Computed values

Within PBEsol, CoAlNi₂ [R3m] is found to have a N(E) within ~0.2 eV of E_F of 1.231 states/eV per atom, an average Fermi velocity of 2.142 10⁵ m/s, a DOS spin polarization near E_F of -49.57 % and a highest spin moment of any atom of 1.342 μB. Within r²SCAN, RuCoNiSi₆ [P3m1] is found to have a N(E) within ~0.2 eV of E_F of 0.306 states/eV per atom. Within PBE, Ba₂NbTiO₆ [P4/mmm] (+6.75% shear strain between [100] and [001]) is found to have a N(E) within ~0.2 eV of E_F of 0.223 states/eV per atom. Ni3Fe [R-3m] (-3.6% uniaxial strain along [0001], other dimensions held) was studied in PBE, where its N(E) within ~0.2 eV of E_F equals 1.198 states/eV per atom, its average Fermi velocity equals 2.692 10⁵ m/s, its DOS spin polarization near E_F equals -60.99 % and its highest spin moment of any atom equals 2.373 μB. As measured, unstrained Ni3Fe (Pm-3m) has an ordered moment of 2.75 μB (for Fe, neutron diffraction). Within PBE, CdHgTe2 [P-6m2] (at 2 GPa) (remark: doubtful) is found to have a N(E) within ~0.2 eV of E_F of 0.261 states/eV per atom. HfNbRe₂ [C2/m] (on the lattice of TaNbRe2) was studied in PBE, where its N(E) within ~0.2 eV of E_F equals 0.525 states/eV per atom and its average Fermi velocity equals 6.054 10⁵ m/s. Ag₅CuGe₂ [Pmm2] (on the lattice of Ag5CuSn2) was studied in PBEsol, where its N(E) within ~0.2 eV of E_F equals 0.281 states/eV per atom. Within rev-vdW-DF2, Si₂C₃ [R-3m] is found to have a N(E) within ~0.2 eV of E_F of 0.203 states/eV per atom. Ti [Fm-3m] was studied in PBEsol, where its N(E) within ~0.2 eV of E_F equals 1.644 states/eV per atom, its average Fermi velocity equals 3.561 10⁵ m/s, its G_VRH equals 37.36 GPa, its modulus of elasticity (Hill average) equals 101.2 GPa, its elastic constant C11 equals 141.0 GPa and its elastic constant C12 equals 104.0 GPa. In the lab, Ti (P63/mmc) shows a shear modulus of 46 GPa (ultrasonic pulse-echo). In the lab, Ti (hcp, P63/mmc) shows a Young's modulus of 116 GPa. Ti₂TaMoSi₄ [Pmm2] (+0.75% biaxial strain in the (001) plane) was studied in LDA, where its N(E) within ~0.2 eV of E_F equals 0.486 states/eV per atom. Within r2SCAN+SOC, SnGeC₃ [R3m] is found to have a N(E) within ~0.2 eV of E_F of 0.047 states/eV per atom. Within PBEsol, Eu2SeTe [P4/mmm] (remark: doubtful) is found to have a N(E) within ~0.2 eV of E_F of 0.750 states/eV per atom and a DOS spin polarization near E_F of 82.52 %.